DFT results

Formula, Symmetry, Case, measured, Method, Remark, Result
RbVCl3 (rubidium vanadium chloride), P6_3/mmc, -, volume = 25.77 Å³/atom (diffraction), MACE-MPA-0 (machine-learned potential), not the ground state, volume 27 Å³ per atom
HfTiSi2S8, I-4m2, -1.5% uniaxial strain along [100], -, HSE, -, theoretical band gap 1.8 eV
TiPdGe (titanium palladium germanide), F-43m, +1.5% biaxial strain in the (110) plane, "unstrained TiPdGe (P-62m): volume = 15.52 Å³/atom (293 K, diffraction)", DFT-LDA, -, volume 17 Å³ per atom
Mg-Au-Al compound Mg3Au4Al, P4/mmm, -, -, BLYP, -, density of states within about 0.2 eV of the Fermi level 0.300 states/eV per atom
chalcostibite copper antimony disulfide, -, +3.6% uniaxial strain along [100], "CuSbS2 (chalcostibite, Pnma): highest zone-centre phonon = 335 cm⁻¹ (film, Raman)", GGA-PBEsol, without LO-TO splitting, top optical phonon 336 cm⁻¹
LaY2NC2, P-3m1, -, -, DFT-LDA, -, volume 16 Å³ per atom
Ca2RuH6 (calcium ruthenium hydride), Fm-3m, -, -, GGA-PBEsol, -, volume 10 Å³ per atom
ordered In0.4Al0.6N, R3m, at 15 GPa, -, evGW@r2SCAN, -, theoretical smallest direct gap 2.631 eV
MgCd2S2Se, I-4m2, "+2.4% biaxial strain in the (001) plane, other dimensions held", -, HSE, -, theoretical band gap 2.3 eV
CaSr5As4, P-3m1, -, -, GGA-PBEsol, -, mean electron mass 0.42 electron masses
SnPb5Si2 (tin lead silicide), Amm2, -, -, r2SCAN+SOC, -, volume 35 Å³ per atom
Cs4ZnSb2, R-3m, -, -, HSE, -, theoretical band gap 1.4 eV
AlInGa2As3Sb, Amm2, +4.5% biaxial strain in the (001) plane, -, GGA-PBEsol, -, volume 27 Å³ per atom
Ta4V2C3, P3m1, -, -, rev-vdW-DF2, -, density of states within about 0.2 eV of the Fermi level 0.339 states/eV per atom
Bi2SiO5 (bismuth metasilicate), Cmc2_1, -2% uniaxial strain along [100], "unstrained Bi2SiO5 (orthorhombic, Cmc21): static permittivity = 30", GGA-PBEsol, -, static permittivity 31
Ba2LaAuO6 (barium lanthanum gold oxide), Fm-3m, -, -, HSE06+BSE, doubtful, binding energy of the lowest direct exciton 0.870 eV; refractive index at 589 nm with excitons 2.350
B19 TiPd, -, +3.38% shear strain between [001] and [100], -, optB88-vdW, -, lowest optical phonon at the zone centre (negative if imaginary) 73.10 cm⁻¹
YRhTe (yttrium rhodium telluride), F-43m, -, -, PBEsol+DMFT, -, largest lasting moment of a d shell in the paramagnet 0.000 μB; largest instantaneous moment of a d shell 1.093 μB
SnHgSe2, P63mc, -, -, rVV10, -, shear modulus (Hill average) 6.33 GPa; Young's modulus (Hill average) 17.73 GPa; elastic constant C11 35.72 GPa; elastic constant C12 27.72 GPa; elastic constant C13 18.33 GPa
RbAlSe2 (rubidium aluminum selenide), I4/mcm, -, -, HSE, -, theoretical smallest direct gap 3.983 eV
ZrTi2N (zirconium titanium nitride), Cmmm, on the lattice of ZrTi2O, -, r²SCAN, -, "density of states within about 0.2 eV of the Fermi level 0.425 states/eV per atom; mean Fermi velocity 3.828 10⁵ m/s; Drude plasma energy (mean over directions) 3.648 eV; resistivity times mean free path, ρλ (mean over directions) 17.48 10⁻¹⁶ Ω m²"
Cd3HgS2Se2, R3m, +1% biaxial strain in the (10-10) plane, -, GGA-PBEsol, without LO-TO splitting, top optical phonon 279 cm⁻¹
HfTiGe2O8, Cmm2, -, -, HSE, -, theoretical band gap 3.6 eV
alpha-MgCl2, R-3m, -, -, rev-vdW-DF2, -, lowest optical phonon at the zone centre (negative if imaginary) 157.5 cm⁻¹; mean lattice thermal conductivity at 300 K 6.726 W/(m K); lattice thermal conductivity across the c axis at 300 K 9.396 W/(m K); mean lattice thermal conductivity at 300 K with a single isotope of each element 6.875 W/(m K)
Ta-Al-Co compound Ta2AlCo5, C222, +2.4% uniaxial strain along [100], -, EAM (force field), -, "energy relative to the unstrained cell 4.506 meV/atom; uniaxial stress, positive in tension 4.460 GPa"
HfTiNbGe, P4mm, -, -, r2SCAN+SOC, -, energy of formation -0.4 eV per atom
δ-Al3Ni2, P-3m1, -, -, TM, -, volume 13 Å³ per atom
Cu2O, Pn-3m, -, volume = 12.97 Å³/atom (diffraction), vdW-DF-cx, -, volume 13 Å³ per atom
Rh-Pt compound Rh2Pt, Immm, -, -, r²SCAN, -, volume 14 Å³ per atom
Al2BNP2, Cm, on the lattice of Ga2BNP2, -, r²SCAN, without LO-TO splitting, top optical phonon 824 cm⁻¹
BeZn3S2Te2, Amm2, -, -, RS-DDH, -, theoretical band gap 2.1 eV
Sc-Ir-Pd compound Sc4IrPd3, P4/mmm, -, -, HSE, doubtful: it includes the strain energy of another functional's geometry, energy of formation -1.1 eV per atom